Simulation summary

Nb2V3Mo (R-3m, rhombohedral); DFT (LDA); computed band gap 0.00 eV
Ca2CN2H2 (P-3m1), on the lattice of Sr2CN2H2; DFT-HSE06; computed band gap 4.08 eV
NaSrZrBiO6 (F-43m, cubic); DFT-r2SCAN (remark: doubtful); computed band gap 2.15 eV
ZnAuAlTe4 (I-4, tetragonal); GAM; computed band gap 0.00 eV
Ac2SH4 (R-3m); DSH; computed band gap 3.96 eV
Cs2NaZnF6 (Fm-3m); DFT-HSE06; computed band gap 0.00 eV
FeOBr (P2/c); DFT-HSE06; computed band gap 2.60 eV
Zn3SnHg2S6 (P1, triclinic), uniaxially strained by -3.6% along [100]; DD-r2SCANH; computed band gap 1.37 eV
Fe2Mn3Pt (P-3m1, trigonal), -3.6% (0001) biaxial strain; DFT-PBEsol; computed band gap 0.00 eV
AlGeNO2 (Imma, orthorhombic); DFT (LDA); computed band gap 0.00 eV
Pt2Si3 (P-4c2); DFT-HSE06; computed band gap 0.00 eV
CoI3 (C2/m), +1.6% uniaxial strain along [010], other dimensions held; DFT-HSE06; computed band gap 1.61 eV
AgSeO2F (P21/m, monoclinic), in the NaSeO2F lattice; vdW-DF-cx; computed band gap 1.58 eV
coesite (SiO2) (C2/c), -1% biaxial strain in the (100) plane; GW (G0W0 from r2SCAN); computed band gap 9.07 eV [observed: unstrained SiO2 (P3121): band gap = 8.6 eV (XPS valence edge plus core-level electron energy loss onset)]
Au4Zn2Al (I4/mmm, tetragonal), +1.6% (001) biaxial strain; DFT-PBEsol; computed band gap 0.00 eV
Cd4Ag4Bi3Sb (I4mm, tetragonal), in the Mg4Ag4Bi3Sb lattice; DFT-HSE06; computed band gap 0.00 eV
Ca2MgZnN (P4/mmm, tetragonal); DFT-HSE06; computed band gap 0.00 eV
HI3 (P21/m, monoclinic); MGGAC; computed band gap 1.69 eV
Hf2NbSe3Te3 (P3m1), -2% biaxial strain in the (0001) plane; PBEsol+DMFT; computed band gap 0.00 eV
EuCuBi (P63/mmc, hexagonal); PBEsol+SOC; computed band gap 0.00 eV [observed: band gap = 0 eV (hexagonal ZrBeSi-type, metallic, no gap)]
HgSb2SeSCl2 (Cm, monoclinic), -1% (100) biaxial strain; evGW0@r2SCAN; computed band gap 2.18 eV
MgScAlHfO6 (R3, rhombohedral), in the MgAlGaHfO6 lattice; r2SCAN+rVV10; computed band gap 5.23 eV
HfAl2F8 (C2/m, monoclinic), -1% (010) biaxial strain; GW (G0W0 from HSE06); computed band gap 6.60 eV
Ag2CaCl4 (C2/m); LAK; computed band gap 3.05 eV